formula & space group & case & measured & functional & remark & result \\
\hline
FeInO2Cl2 & - & sheet & - & revPBE & doubtful & ionization potential 6.55 eV \\
MoWS₄ & P6̄m2 & - & - & rev-vdW-DF2 & - & volume 17.9 Å³ per atom \\
B2 NiGa & Pm-3m & - & volume = 12.09 Å³/atom (diffraction) & LDA & - & volume 11.5 Å³ per atom \\
SnSi3C2Ge2 & Cmm2 & - & - & r2SCAN & - & lattice constant a 6.336 Å; lattice constant b 7.731 Å; lattice constant c 5.315 Å; density 4.748 g/cm³; mean distance to the nearest neighbour 2.081 Å \\
Ga3AlN4 & P3m1 & +0.5% biaxial strain in the (0001) plane & - & PET-OMat-S (machine-learned potential) & - & energy relative to the unstrained cell 0.735 meV/atom; mean in-plane stress, positive in tension 2.042 GPa \\
orthorhombic ZnSb & Pbca & - & - & r2SCAN & - & longest distance from Zn to its first shell of neighbours 2.860 Å \\
VScSe₂Te₂ & P6̄m2 & +1% biaxial strain parallel to (0001) & - & PBE+D3(BJ) & - & density of states within about 0.2 eV of the Fermi level 0.547 states/eV per atom; spin polarisation near the Fermi level -28.73 %; largest spin moment on one atom 0.882 μB; energy relative to the unstrained cell 1.370 meV/atom; mean in-plane stress, positive in tension 0.995 GPa \\
ReMo₂NbS₈ & P6̄m2 & +1.6% biaxial strain parallel to (0001) & - & PBEsol & - & net moment 0.03 μB per atom \\
Al₆CoIr₅ & Cmmm & - & - & PBE & - & energy of formation -0.88 eV per atom \\
KSrCl3 & P4/mbm & - & - & PBE+D3+SOC & - & mean electron mass 0.46 electron masses \\
NbLa₃O₇ & Cmcm & - & NbLa3O7 (phase not stated): band gap = 3.9 eV (powder) & PBE & - & calculated band gap 2.92 eV \\
PtTaAs₂Br₂ & Pm & - & - & rev-vdW-DF2 & - & density of states within about 0.2 eV of the Fermi level 0.370 states/eV per atom \\
PbCsCl₂Br perovskite & P4/mmm & -3% uniaxial deformation along [100], cell otherwise fixed & - & revPBE & - & mean electron mass 0.21 electron masses \\
RbGeBrI₂ & Cm & +1.2% axial strain in the [001] direction & - & PBE & - & volume 45.0 Å³ per atom \\
YB₁₂ & Fm3̄m & - & - & PBE & doubtful: it includes the strain energy of another functional's geometry & energy of formation -0.26 eV per atom \\
AlGaN₂ & Pmn2₁ & -1.5% biaxial strain parallel to (100) & - & PW91 & - & calculated band gap 3.22 eV \\
BiAg₃ & Pm3̄m & - & - & PET-OMAD-S (machine-learned potential) & - & energy of formation 0.06 eV per atom \\
TlCoDy & Pnma & - & - & PBE & - & energy of formation -0.07 eV per atom \\
Al₃GaSc₄N₈ & Pm & +2% uniaxial deformation along [100], cell otherwise fixed & - & PET-OMAD-S (machine-learned potential) & - & energy relative to the unstrained cell 5.368 meV/atom; uniaxial stress, positive in tension 8.491 GPa \\
MnHfSr₂O₆ & P4/mmm & - & - & PBE & not the ground state & largest spin moment on one atom 2.736 μB \\
Ir₄VB₂P & I4/mcm & - & - & PBE & - & net moment 0.14 μB per atom \\
InTe & P6̄m2 & -1.5% biaxial strain parallel to (0001) & unstrained InTe (tetragonal, I4/mcm): hole mass = 0.26 m_e & PBE+D4 & - & hole mass (harmonic mean over directions) 0.132 m_e; energy relative to the unstrained cell 3.127 meV/atom; mean in-plane stress, positive in tension -0.984 GPa \\
Ge5Si7 & P3m1 & - & - & PBE & - & elastic constant C33 183.2 GPa; elastic constant C44 44.60 GPa \\
Ga6PAs5 & P3m1 & - & - & PBEsol & - & energy of formation -0.31 eV per atom \\
CoO & R3m & -2% biaxial strain parallel to (0001) & - & PBEsol & doubtful: the cell's symmetry or starting geometry may have kept it from a lower structure & net moment 0.00 μB per atom \\
W₂NbTa₂C₅ & R3̄m & -1.5% biaxial strain parallel to (0001) & - & PBEsol & - & volume 10.5 Å³ per atom \\
CoTi₄Si & P4/mcc & - & - & PBE & - & largest spin moment on one atom 0.000 μB \\
FeSi-type CoSi & - & - & - & PBE & - & lowest optical phonon at the zone centre (negative if imaginary) 188.2 cm⁻¹ \\
4H-SiC & P63mc & +0.8% biaxial strain in the (0001) plane & - & PBE & - & energy relative to the unstrained cell 2.348 meV/atom; mean in-plane stress, positive in tension 4.493 GPa \\
wurtzite InN & P6₃mc & - & - & PBEsol & - & lowest optical phonon at the zone centre (negative if imaginary) 83.80 cm⁻¹ \\
GeSi₃O₈ & Cmmm & [010]–[001] shear strain: +1.12% & - & HSE06@PBE & - & calculated smallest direct gap 5.926 eV \\
WAsBr & P6̄m2 & external pressure of 3 GPa & - & PBE+D3(BJ) & - & volume 18.4 Å³ per atom \\